CH₅B₅ (P1̄) | r2SCAN+rVV10 | atomic volume 8.3 Å^3/atom
Y₁₄Al₁₉B₆ (P3̄m1) | r²SCAN | atomic volume 19.0 Å^3/atom
MgSb (P63/mmc) | r²SCAN | atomic volume 26.0 Å^3/atom
Cu₃TeI (P3̄m1) | r2SCAN+rVV10 | atomic volume 22.0 Å^3/atom
BaCaGe (Pnma) | r²SCAN | atomic volume 33.4 Å^3/atom
CsKSnClF3 (Pnma) | r2SCAN+rVV10 | atomic volume 22.4 Å^3/atom
Sn₄AsSe₃ (Pm3̄m) | r²SCAN | atomic volume 26.3 Å^3/atom
Ca₂InTa₃O₁₀ (P4/mmm) | r²SCAN | atomic volume 14.3 Å^3/atom
K₂NbVO₆ (C2/m) | PBEsol | atomic volume 15.5 Å^3/atom
BaCaCdBiAs (Cmc2₁) | r²SCAN | atomic volume 32.6 Å^3/atom
fluorite-type LaH2 (Fm-3m) | r2SCAN+rVV10 | atomic volume 15.0 Å^3/atom [measured: volume = 15.00 Å³/atom (diffraction)]
TiNiH (P4/mmm) | r²SCAN | atomic volume 9.6 Å^3/atom
Ca₂PdB₂N₂ (Immm) | r²SCAN | atomic volume 13.8 Å^3/atom
CaPdCd₂ (Pnma) | r²SCAN | atomic volume 22.3 Å^3/atom
MgIrSn (P4/nmm) | r²SCAN | atomic volume 19.5 Å^3/atom
La2MgTiO6 (P21/m) | PBEsol | atomic volume 12.1 Å^3/atom [measured: La2MgTiO6 (P21/c): volume = 12.10 Å³/atom (diffraction)]
Al₂SnO₅ (Cmcm) | r²SCAN | atomic volume 10.9 Å^3/atom
NaSbS2 (Pm) | r²SCAN | atomic volume 24.3 Å^3/atom [measured: NaSbS2 (P-1): volume = 23.95 Å³/atom (diffraction)]
beta-As₂Te₃ | r²SCAN | atomic volume 29.5 Å^3/atom [measured: As2Te3 (C2/m): volume = 28.47 Å³/atom (diffraction)]
Zr₂Te₃Br (P3m1) | rev-vdW-DF2 | atomic volume 29.0 Å^3/atom
CaC₂O₂N₂ (R32) | HSE06 | atomic volume 11.3 Å^3/atom
cubic perovskite RbBeF₃ | HSE06 | atomic volume 11.1 Å^3/atom
CsRbMoO₄ (P3m1) | r²SCAN | atomic volume 22.2 Å^3/atom
Li₂PdGa₂ (I4₁/amd) | PBE | atomic volume 16.9 Å^3/atom